hybrid DFT (HSE06) predicts that Hf3ZrNi4Ga2Sb2 in C2 (+2.4% uniaxial strain along [001]) has a volume of 18 Å³/atom.

DFT (r2SCAN) gives RuNi2Al3 in P-3m1, trigonal (+1.5% biaxial strain in the (11-20) plane) a volume of 13 Å³/atom.

SCAN+rVV10 gives HgHfN2 in P3m1 a volume of 14 Å³/atom.

HISS gives Sr5Ag in P4/mmm, tetragonal (-1% biaxial strain in the (100) plane) a volume of 48 Å³/atom.

optB88-vdW predicts that delta′-NbN in P63/mmc (+3% uniaxial strain along [11-20]) has a volume of 11 Å³/atom. In the lab, unstrained NbN (P63/mmc) shows a volume of 10.55 Å³/atom (diffraction).

MACE-MPA-0+D3(BJ) (machine-learned potential) predicts that CdZn2O3 in P3m1, trigonal has a volume of 14 Å³/atom.

SevenNet-0 (machine-learned potential) gives ScTiHf2Pd12 in I4/mmm, tetragonal a volume of 16 Å³/atom.

DFT (PBEsol) predicts that In6S7 in P21/m, monoclinic (-0.75% biaxial strain in the (010) plane) has a volume of 22 Å³/atom. In the lab, unstrained In6S7 (P21/m) shows a volume of 22.86 Å³/atom (diffraction).

DFT (PBEsol) predicts that BiScO3 in R3m, rhombohedral has a volume of 15 Å³/atom. In the lab, BiScO3 (C2) shows a volume of 13.73 Å³/atom (diffraction).

Stillinger-Weber (force field) predicts that Cd3HgSeS3 in P1, triclinic has a volume of 26 Å³/atom.

rev-vdW-DF2 predicts that Sn4S5Se2Te in P3m1, trigonal (-0.75% uniaxial strain along [11-20]) has a volume of 25 Å³/atom.

r²SCAN+D3(BJ) gives MoSe2 in P-6m2 (at 0.5 GPa) a volume of 22 Å³/atom.

DFT (LDA) gives Ag6CdIn in P4/mmm, tetragonal a volume of 17 Å³/atom.

DFT (r2SCAN) predicts that Hf2Zr3N4 in P-3m1 (+1.5% biaxial strain in the (0001) plane) has a volume of 13 Å³/atom.

hybrid DFT (HSE06) predicts that Ti12Cu3Ni in I4/mmm, tetragonal (+2% uniaxial strain along [110]) has a volume of 16 Å³/atom.

MACE-MPA-0 (machine-learned potential) gives TiFe4Ir in F-43m, cubic (+1.2% uniaxial strain along [001]) a volume of 13 Å³/atom.

DFT (PBEsol) predicts that TiV2CrN4 in P2/m, monoclinic has a volume of 9 Å³/atom.

DFT (LDA) predicts that Ru in Pm-3n, cubic has a volume of 14 Å³/atom. When Ru (P63/mmc) is measured, the volume is 13.55 Å³/atom (diffraction).

DFT (PBEsol) predicts that LaAlF6 in Fm-3m, cubic (-1% uniaxial strain along [110]) has a volume of 18 Å³/atom.

DFT (LDA) predicts that Pt2Au in Fd-3m has a volume of 16 Å³/atom.

DFT (PBEsol) gives Nb4TiC5 in R-3m a volume of 11 Å³/atom.

DFT (PBEsol) gives Zr3Ta5Si8 in Pm, monoclinic a volume of 16 Å³/atom.

DFT (r2SCAN) predicts that AgCu4CoSn2 in Pmm2, orthorhombic has a volume of 15 Å³/atom.

DFT (r2SCAN) gives HfVO4 in I41md, tetragonal (+0.5% uniaxial strain along [100]) a volume of 11 Å³/atom.

r²SCAN+D3(BJ) gives C6H6S6 in P21/c (at 3 GPa) a volume of 12 Å³/atom. Measurements on C6H6S6 (P21/c) at ambient pressure find a volume of 13.81 Å³/atom (293 K, diffraction).

DFT (PBEsol) predicts that BaSrPb2Zn2N4 in Amm2 has a volume of 19 Å³/atom.

DFT (r2SCAN) predicts that Ta6NbMo5 in Immm, orthorhombic has a volume of 17 Å³/atom.

DFT (r2SCAN) gives L12 FePd3 (spins alternating (110) planes) a volume of 14 Å³/atom.

rev-vdW-DF2 predicts that Ti in Pm-3n has a volume of 17 Å³/atom. Experimentally, Ti (P63/mmc) has a volume of 17.66 Å³/atom (diffraction).

EAM (force field) predicts that AgCu7 in P-6m2 (at 3 GPa) has a volume of 13 Å³/atom.

r²SCAN+rVV10 gives C10H6Se2 in P-1, triclinic (at 1 GPa) a volume of 11 Å³/atom. In experiments on C10H6Se2 (P-1) at ambient pressure, the volume is 12.25 Å³/atom (298 K, diffraction).

HSEsol gives Zr2WGe6 in C222, orthorhombic a volume of 16 Å³/atom.